DFT results

GGA-PBEsol run on wurtzite ZnO (space group P63mc, #186), -0.8% biaxial strain in the (0001) plane (remark: without LO-TO splitting) finished: top optical phonon = 540 cm-1; vs experiment: unstrained ZnO (P63mc): highest zone-centre phonon 551.7 cm⁻¹ (single crystal, 10 K, inelastic neutron scattering)
GGA-PBEsol run on HgF2 (space group Fm-3m), -2.4% uniaxial strain along [111] (remark: without LO-TO splitting) finished: top optical phonon = 243 cm-1
GGA-PBEsol run on InAl2Sb3 (space group I-4m2, #119) (remark: without LO-TO splitting) finished: top optical phonon = 322 cm-1
r2SCAN meta-GGA run on Zr2MoC (space group P63/mmc) (remark: without LO-TO splitting) finished: top optical phonon = 516 cm-1
GGA-PBEsol run on fluorite-type PtGa2, +1.12% shear strain between [110] and [001] (remark: without LO-TO splitting) finished: top optical phonon = 170 cm-1
SevenNet-l3i5 (machine-learned potential) run on HfNbC2 (space group P-3m1, #164) (remark: without LO-TO splitting) finished: top optical phonon = 631 cm-1
GGA-PBEsol run on HfTiC2 (space group P4/nmm, #129) (remark: without LO-TO splitting) finished: top optical phonon = 690 cm-1
GGA-PBEsol run on KNbS2 (space group P63/mmc) (remark: without LO-TO splitting) finished: top optical phonon = 415 cm-1
GGA-PBEsol run on cubic ZrC, at 16 GPa (remark: without LO-TO splitting) finished: top optical phonon = 494 cm-1; vs experiment: ZrC (Fm-3m) at ambient pressure: zone-centre TO phonon 13 THz (zone-centre optical mode, TO and LO not distinguished)
r2SCAN meta-GGA run on TiMoGe2 (space group P4mm, #99) (remark: without LO-TO splitting) finished: top optical phonon = 351 cm-1
GGA-PBEsol run on PbCdSe2 (space group R-3m) (remark: without LO-TO splitting) finished: top optical phonon = 152 cm-1
PET-OMAD-S (machine-learned potential) run on HfSnS4 (space group I-4, #82) (remark: without LO-TO splitting) finished: top optical phonon = 375 cm-1
PET-OMAD-S (machine-learned potential) run on Li2RhGa (space group F-43m, #216) (remark: without LO-TO splitting) finished: top optical phonon = 431 cm-1
GGA-PBEsol run on zinc-blende CdSe (space group F-43m), at 4.5 GPa (remark: without LO-TO splitting) finished: top optical phonon = 191 cm-1; vs experiment: CdSe (zincblende, F-43m) at ambient pressure: zone-centre TO phonon 169 cm⁻¹ (300 K)
PBE+D2 run on L12 ScAl3 (space group Pm-3m) (remark: without LO-TO splitting) finished: top optical phonon = 315 cm-1
PET-OMat-S (machine-learned potential) run on GaAlN2 (space group P4/mmm, #123) (remark: without LO-TO splitting) finished: top optical phonon = 628 cm-1